DFT results

CuScCl4 (I-4, No. 82); DFT-PBEsol; computed smallest direct gap 2.404 eV
GaAl3PAs3 (Cm), -0.5% biaxial strain in the (010) plane; DFT-HSE06; computed smallest direct gap 2.450 eV
ottemannite Sn2S3 (Pnma); DD-RSH-CAM+SOC; computed smallest direct gap 1.405 eV
AsF4 (P1, No. 1), at a pressure of 6 GPa; r²SCAN+D3(BJ); computed smallest direct gap 5.796 eV
LiLuC (F-43m, No. 216), using the LiScC cell parameters; DFT-r2SCAN; computed smallest direct gap 0.958 eV
Ag2RaSiS4 (I-42m); DD-RSH-CAM; computed smallest direct gap 3.347 eV
SrPdCl6 (R-3, No. 148); N12; computed smallest direct gap 1.352 eV
GaBP2 (P-4m2), at 8 GPa; GW (G0W0 from r²SCAN); computed smallest direct gap 1.474 eV
CaAl2Si2-type BaCd2As2, at a pressure of 1 GPa; LAK; computed smallest direct gap 0.981 eV; vs expt.: BaCd2As2 (P-3m1) at ambient pressure: band gap = 0.73 eV (powder, photoluminescence)
MgCd2S3 (P-3m1, No. 164), (0001) plane strained biaxially by -1.5%; r²SCANh; computed smallest direct gap 2.586 eV
Ag2In2TeS3 (C2, No. 5); HSE12s; computed smallest direct gap 1.395 eV
Ba2AlTaO6 (Fm-3m, No. 225); DFT-r2SCAN; computed smallest direct gap 4.084 eV
POFCl2 (P21/c), at 2 GPa; DD-RSH-CAM; computed smallest direct gap 9.844 eV
Li2InO2F (P-3m1, No. 164); DFT-HSE06; computed smallest direct gap 4.626 eV
CuLuSe2 (P3m1); DFT-HSE06; computed smallest direct gap 1.614 eV
Sn3Pb5O12 (P1, No. 1), (001) plane strained biaxially by +0.5%; DD-r²SCANH+SOC; computed smallest direct gap 2.091 eV
Cd4HgS4Te (Imm2, No. 44), (001) plane strained biaxially by +2%; DFT-HSE06; computed smallest direct gap 1.177 eV; E_strained − E_unstrained 3.199 meV/atom; mean in-plane stress σ∥ (positive = tensile) 0.928 GPa
CsMg4P2As (P4/mmm, No. 123); DFT-HSE06; computed smallest direct gap 2.122 eV; hole effective mass mh* harmonically averaged over directions 1.117 m₀
YAgSn2S4 (P2/m, No. 10), uniaxial strain ε = -2% along [001]; LAK; computed smallest direct gap 1.091 eV
InGa3P3As (R3m, No. 160), (0001) plane strained biaxially by -0.5%; evGW@r²SCAN; computed smallest direct gap 1.407 eV
Sn3S5Se (P3m1); r²SCAN+rVV10; computed smallest direct gap 0.361 eV
Li4CuNI2 (Immm, No. 71); DFT (LDA); computed smallest direct gap 1.156 eV
LuInNb2O8 (Cm); DFT-HSE06; computed smallest direct gap 5.559 eV
In2Al5As4P3 (R3m, No. 160); DFT-HSE06; computed smallest direct gap 1.948 eV